DFT results

Within vdW-DF3-opt2, Bi₁₂TiO₂₀ [#197] is found to have an elastic stiffness constant C33 of 124 GPa, an elastic stiffness constant C44 of 25.4 GPa and an elastic stiffness constant C66 of 25.4 GPa. In experiments on it, the C44 is 25 GPa (295 K, piezoelectric resonance).
Within r2SCAN0, TlBiTe2 [R-3m] is found to have a computed direct band gap of 1.48 eV.
Within HSE06+D3, K₃SmGa₃B₁₂S₁₂I [#182] is found to have a cell volume per atom of 20 Å3/atom. As measured, it has a volume of 21.05 Å³/atom (293 K, diffraction).
Within r2SCAN+D4, wolframite-type magnesium molybdate [#13] is found to have an a of 4.676 Å, a length of lattice vector b of 5.679 Å, a unit cell dimension c of 4.873 Å and a β of 89.94 °.
Within r2SCAN+D3, B1 common salt is found to have a bulk modulus of 30 GPa. Experiment gives NaCl (Fm-3m) a bulk modulus of 24.3 GPa.
Ni₂Mo₃O₈ [#186] was studied in vdW-DF3-opt2, where its cell volume per atom equals 11 Å3/atom.
Within vdW-DF3-opt2, olivine-type lithium nickel phosphate is found to have a cell volume per atom of 10 Å3/atom. In experiments on it, the volume is 9.81 Å³/atom (diffraction).
Within HSEsol, dimercury sulfate [#13] is found to have a ΔHf of -1.1 eV atom⁻¹. In experiments on it, the formation enthalpy is -175 kcal/mol (298 K).
Within AM05, otavite (cadmium(II) carbonate) is found to have an a of 4.948 Å and a unit cell dimension c of 16.358 Å. Experiment gives it a = 4.923, c = 16.287 Å (calcite type).
Within LAK, rock-salt barium monoselenide is found to have a ΔHf of -2.3 eV atom⁻¹. Measurements on BaSe (Fm-3m) find a formation enthalpy of -89 kcal/mol (298.15 K).
Re₃B [#63] was studied in PET-MAD, Reuss's bound at 300 K, on a structure that the potential relaxed and DFT didn't, where its bulk modulus equals 272 GPa. Measurements on Re3B (Cmcm) find a bulk modulus of 409 GPa (high-pressure X-ray diffraction).
Within DFT-PBE, CsCl-type caesium bromide [#221] is found to have an elastic stiffness constant C33 of 26.8 GPa, an elastic stiffness constant C44 of 4.6 GPa and an elastic stiffness constant C66 of 4.6 GPa. Measurements on CsBr (Pm-3m) find a C44 of 9.99 GPa (single crystal, 4.2 K).
pyrite-type MnSe2 [Pa-3] was studied in MS2, where its ΔHf equals -0.5 eV atom⁻¹. Experiment gives it a formation enthalpy of -180.5 kJ/mol (298 K).
Within DFT-HSE06, niobium(V) iodide [#2] is found to have a ΔHf of -0.5 eV atom⁻¹. Measurements on NbI5 (phase not stated) find a formation enthalpy of -64.7 kcal/mol (298 K).
rock-salt YbS [Fm-3m] was studied in vdW-DF2, where its elastic stiffness constant C33 equals 134 GPa, its elastic stiffness constant C44 equals 35.0 GPa and its elastic stiffness constant C66 equals 35.0 GPa.
Within DFT-PBE, Ba₂BiFeS₅ [#62] is found to have a cell volume per atom of 27 Å3/atom. As measured, it has a volume of 26.52 Å³/atom (293 K, diffraction).
SmScO3 [Pnma] was studied in optB86b-vdW, where its G (polycrystalline average) equals 86.3 GPa, its orientation-averaged Young's modulus equals 222 GPa, its ν_iso equals 0.286, its elastic stiffness constant C11 equals 302 GPa, its elastic stiffness constant C12 equals 117 GPa and its elastic stiffness constant C13 equals 130 GPa.
calcium aluminum silicon nitride [#9] was studied in DFT-HSE06, where its ΔHf equals -1.4 eV atom⁻¹.
Within r2SCAN+D3, tungsten tetraboride [#194] is found to have a bulk modulus of 311 GPa. Measurements on WB4 (hexagonal hP10, P63/mmc) find a bulk modulus of 262.5 GPa (single crystal, 295 K, single-crystal X-ray diffraction under pressure to 54 GPa).
ThOSe [P4/nmm] was studied in BLYP, where its computed band gap equals 1.1 eV. In the lab, it shows a band gap of 1.65 eV (single crystal, single-crystal optical absorption).
oldhamite (calcium monosulfide) was studied in vdW-DF2 (remark: without LO-TO splitting), where its highest phonon wavenumber at q = 0 (without LO–TO splitting) equals 210 cm-1. As measured, it has a highest zone-centre phonon of 229 cm⁻¹ (single crystal, infrared reflection).
Within HSEsol, Cr2GeC MAX phase [P63/mmc] is found to have a Cr spin moment of 2.29 μB.
CeCoIn₅ [#123] was studied in r2SCAN+D4, where its cell volume per atom equals 23 Å3/atom. In experiments on it, the volume is 22.80 Å³/atom (diffraction).
Cr₅B₃ [#140] was studied in PBE+D3, where its cell volume per atom equals 9 Å3/atom. Experimentally, Cr5B3 (I4/mcm) has a volume of 9.91 Å³/atom (diffraction).